PBE+D3(BJ) gives a sheet of Sb2Te3 in R-3m (2 layers) a calculated band gap of 0.4 eV. Experimentally, bulk Sb2Te3 (tetradymite, R-3m) has a band gap of 0.3 eV (298 K).

hybrid DFT (HSE06) gives a neutral S vacancy (site 3 of 4) in WMoS4 in P-3m1 (48-atom cell) a calculated largest energy gap near the Fermi level of 0.627 eV and a calculated energy of the lowest unoccupied state relative to the highest occupied state of 0.627 eV. In the lab, undoped WMoS4 (alloy, P63/mmc) shows a band gap of 1.4 eV (photoluminescence at ambient conditions).

DFT (PBEsol) gives ScInO3 in R-3 a calculated largest energy gap near the Fermi level of 3.261 eV and a calculated energy of the lowest unoccupied state relative to the highest occupied state of 3.261 eV.

DFT (PBE) predicts that the (001) surface of reidite (ZrSiO4) in I41/a (5.3 Å film) has an ionization potential of 7.3 eV.

DFT (PBEsol) predicts that the point defect Zn_Al in CuPt-type In0.5Al0.5P (site fraction 1/7) has a calculated largest energy gap near the Fermi level of 1.318 eV and a calculated energy of the lowest unoccupied state relative to the highest occupied state of 0.000 eV. In the lab, In0.5Al0.5P (alloy, F-43m) shows a smallest direct gap of 2.69 eV (film, 5 K).

DFT (PBE) gives the point defect In_Cd (next to 1 S and 3 Te) in Cd2Zn3S3Te2 in R3m (doped with 25% indium) a calculated energy of the lowest unoccupied state relative to the highest occupied state of 0.000 eV.

DFT (PBE) predicts that TaMoN2 (10-10) in P-3m1 (film thickness 7.4 Å) has a density of electronic states g(E) within roughly 0.2 eV on either side of the Fermi level of 0.442 states/eV per atom.

DFT (PBEsol) gives the point defect In_i⁰ in Ti4InAlC2 in P-6m2 (32-atom supercell, referenced to the pure elements) (remark: doubtful: it includes the strain energy of another functional's geometry) an E_f of 1.6 eV.

WC gives Au3Cd (111) in Pm-3m (film thickness 9.7 Å) (remark: doubtful: it includes the strain energy of another functional's geometry) a γ_surf of 0.9 J m-2.

DFT (PBE) gives MoGeSi (010) in P21/m (film thickness 6.8 Å) a density of electronic states g(E) within roughly 0.2 eV on either side of the Fermi level of 0.369 states/eV per atom.

DFT (PBEsol) gives the point defect Pb_La in AuLaO2 in P63/mmc (site fraction 1/8) a cell length a of 3.837 Å, a length of lattice vector c of 11.85 Å, a mean distance between the dopant and its 6 nearest neighbours of 2.436 Å and a lattice volume change on a per-atom basis of -0.121 %.

DFT (r2SCAN) predicts that the point defect Ba_La in LaPt5 in P6/mmm (site fraction 1/6) (remark: doubtful: it includes the strain energy of another functional's geometry) has a substitution energy of 1.7 eV.

optB88-vdW gives Ni3Sn4 in C2/m a V/N of 19 Å^3/atom. As measured, it has a volume of 17.86 Å³/atom (diffraction).

DFT (PBEsol) predicts that CsCl-type CoAl (110) (film thickness 10.0 Å) has a density of electronic states g(E) within roughly 0.2 eV on either side of the Fermi level of 0.605 states/eV per atom.

r²SCAN+D3(BJ) gives a sheet of InTeI in P21/c (1 layer) a hole eff. mass (directional harmonic avg.) of 1.182 mₑ.

TPSS gives the (110) surface of rock-salt RbH in Fm-3m (16.8 Å film) an ionization potential of 3.3 eV.

DFT (PBEsol) predicts that NaBiTi2O6 in R3 has a V/N of 12 Å^3/atom.

PET-OMat-S (machine-learned potential) predicts that ordered TaGe0.5Si1.5 in Amm2 has a V/N of 15 Å^3/atom.

DFT (PBE) gives a two-dimensional crystal of HfZrSe3S (remark: doubtful: it includes the strain energy of another functional's geometry) an E_form of -1.4 eV/atom.

vdW-DF2 gives TiVO4 (010) in Cmmm (film thickness 6.6 Å) a net magnetic moment μ of 0.2 Bohr magnetons per atom.

PBE+D3 predicts that a two-dimensional crystal of Sb2S3 in Pnma (layer count 2) has a cleavage energy E_cl of 0.5 J m-2.

PET-OMat-S (machine-learned potential) gives CoNi2Si6 (10-10) in P-3m1 (film thickness 9.8 Å) a γ_surf of 1.5 J m-2.

DFT (PBE) gives rock-salt TiC (110) (film thickness 6.1 Å) a density of electronic states g(E) within roughly 0.2 eV on either side of the Fermi level of 0.230 states/eV per atom.

MACE-MPA-0 (machine-learned potential) gives the (110) surface of RuCoSi2 in P4/mmm (8.1 Å film) a γ_surf of 1.4 J m-2.